DFT results

r2SCAN meta-GGA run on CuLa2LiO2S2 (P-4m2), -1.6% biaxial strain in the (100) plane (remark: without LO-TO splitting) finished: highest zone-center phonon frequency = 493 cm⁻¹
DFT (PBEsol) run on Hf4ScN4 (I4/m) finished: volume = 12.7 Å³ per atom
HSE06 hybrid DFT run on anatase hafnia, -2% uniaxial strain along [001] finished: calculated smallest direct gap = 6.286 eV [measured: unstrained HfO2 (monoclinic, P21/c): smallest direct gap 5.61 eV (powder, 300 K, diffuse reflectance)]
HSE06 hybrid DFT run on tantalum mononitride (TaN) (P6_3/mmc) finished: density of states within about 0.4 eV of the Fermi level = 0.121 states/eV per atom
HSE06 hybrid DFT run on Ni5InTe (P4/mmm) finished: formation energy = -0.10 eV per atom
r2SCAN meta-GGA run on ScNbO4 (Cmc21), +2.4% biaxial strain in the (001) plane, other dimensions held finished: lowest optical phonon at the zone centre (negative if imaginary) = 38.31 cm⁻¹
LDA (VWN) run on Al3Ru2 (I4/mmm), +1.12% shear strain between [100] and [001] finished: calculated band gap = 0.00 eV
HSE06 hybrid DFT run on Mg4SrBa3 (Im-3m) finished: longitudinal speed of sound in a polycrystal = 3.308 km/s, transverse speed of sound in a polycrystal = 2.020 km/s, elastic Debye temperature = 192.6 K
WC run on Mg2HgP2 (P3m1) (remark: doubtful: the gap is so narrow that the bands may be inverted) finished: mean electron effective mass = 0.21 electron masses
LDA+U run on ZnMgCa4P2As2 (Cm) (remark: doubtful: it includes the strain energy of another functional's geometry) finished: energy of mixing from Ca2MgPAs and Ca2ZnPAs in the Cmc21 structure = 5.125 meV/atom
DFT (PBEsol) run on D03 trimanganese silicide, -2.4% uniaxial strain along [001] (remark: doubtful) finished: density = 7.489 g/cm³, mean distance to the nearest neighbour = 2.404 Å, shortest distance from Si to its first shell of neighbours = 2.404 Å, longest distance from Si to its first shell of neighbours = 2.404 Å, mean transverse strain = 0.883 % [measured: unstrained Mn3Si (cubic, Fm-3m): density 6.6 g/cm³ (theoretical density)]
HSE06 hybrid DFT run on rhombohedral BaBiO3 (R-3), -1.6% uniaxial strain along [0001] finished: calculated band gap = 1.05 eV